Calculated properties

BeFeCoSi [F-43m], (110)-oriented surface, 5.6 Å slab by LDA (remark: doubtful) -> workfunction 5.21 eV
ordered Cd₀.₅Zn₀.₅Te [P3m1], (11-20)-oriented surface, 6.8 Å slab by WC (remark: doubtful: it includes the strain energy of another functional's geometry) -> surface formation energy 0.27 J m⁻²
GaSe, free-standing 2D crystal by PBE -> E_vac − E_VBM 5.83 eV
TbYFe₄ [F-43m], Hf(Y), on 1 of 4 sublattice sites by PBEsol (remark: doubtful) -> mean density of states in a window of roughly ±0.4 eV centred on EF 1.893 states/eV per atom, spin polarisation near the Fermi level -55.68 %
K₃AgH₂N₂ [R3m] by PBE (remark: doubtful: the cell and its end members may not have kept one structure) -> mixing energy relative to K₂HN and Ag₂HN in the R3m structure -7.196 meV per atom
monoclinic NaOH [P21/m], (010) surface, 6.7 Å film by HSE06@PBE -> electron affinity χ 1.30 eV
rutile GeO₂, (100)-oriented surface, 6.7 Å slab by PBE -> electron affinity χ 6.21 eV
Ti2Pt2GeSi [R3m] by PBEsol -> electron effective mass 0.54 m_0
ordered In₀.₈Ga₀.₂Bi [I-4m2], (100)-oriented surface, 9.6 Å slab by r2SCAN -> E_vac − E_VBM 4.29 eV
orthorhombic FeB₄, (010)-oriented surface, 10.5 Å slab by WC (remark: doubtful: it includes the strain energy of another functional's geometry) -> surface formation energy 3.80 J m⁻²
AgGaBr₄ [C2/m], free-standing 2D crystal, 2 layers thick by PBE+D3(BJ) -> cleavage energy 0.24 J m⁻²
ReMoS₂Te₂ [P3m1], Bi(Te) (next to 3 Re), on 1 of 8 sublattice sites by optB88-vdW -> mean density of states in a window of roughly ±0.4 eV centred on EF 0.321 states/eV per atom
ordered Sn₀.₅Ge₀.₅O₂ [P2/c] by r2SCAN -> lattice parameter a 4.553 Å, b-axis lattice constant 5.516 Å, lattice parameter c 4.991 Å
ordered In₀.₅Sc₀.₅N [P3m1] by HSE06 -> computed direct band gap 2.511 eV
ordered Sb₂S₁.₅Se₁.₅ [P2₁/m], Cd(Sb) (6-fold site), Cd doping level: 12.5% by r2SCAN+D3(BJ) -> computed maximum gap around the Fermi energy 0.927 eV, computed energy of the lowest unoccupied state relative to the highest occupied state 0.000 eV; vs experimental value: Sb2S1.5Se1.5 (alloy, Pnma): band gap 1.33 eV (nanostructure, optical absorption)
IrCoSi₄ [R-3m] by PBEsol -> atomic volume 13.8 Å3/atom